linear response in r2SCAN predicts that Ba3Cu4Sb4 in C2/m has an electron-phonon coupling constant λ (r2SCAN) of 0.29.
linear response in r2SCAN gives BaPdGe2 in Pmmn an electron-phonon coupling constant λ (r2SCAN) of 0.38.
linear response in r2SCAN predicts that LaIrSi<sub>3</sub> in I4mm, tetragonal has an electron-phonon coupling constant λ (r2SCAN) of 0.43. In experiments on it, the electron–phonon coupling constant is 0.41 (BaNiSn3-type tetragonal, ceramic, by McMillan's formula, McMillan inversion of heat capacity data).
linear response in r2SCAN predicts that ScTi<sub>3</sub>N<sub>4</sub> in Pm-3m, cubic has an electron-phonon coupling constant λ (r2SCAN) of 0.65.
linear response in r2SCAN gives ScZr<sub>2</sub>N<sub>3</sub> in Immm, orthorhombic an electron-phonon coupling constant λ (r2SCAN) of 0.51.
linear response in r2SCAN predicts that ThNiAl in P-62m, hexagonal has an electron-phonon coupling constant λ (r2SCAN) of 0.36.
linear response in r2SCAN gives ScIn<sub>2</sub>S<sub>4</sub> in R-3m, rhombohedral an electron-phonon coupling constant λ (r2SCAN) of 1.12.
linear response in r2SCAN predicts that HfCuSiAs in P4/nmm, tetragonal has an electron-phonon coupling constant λ (r2SCAN) of 0.19.
linear response in r2SCAN gives Pr<sub>2</sub>Cu<sub>2</sub>Sn<sub>3</sub> in Cmcm, orthorhombic an electron-phonon coupling constant λ (r2SCAN) of 0.26.
linear response in r2SCAN gives TiTa<sub>2</sub>Mo in Immm, orthorhombic an electron-phonon coupling constant λ (r2SCAN) of 0.66.
linear response in r2SCAN predicts that La<sub>2</sub>Zn<sub>5</sub>Ga<sub>3</sub> in Ibam, orthorhombic has an electron-phonon coupling constant λ (r2SCAN) of 0.36.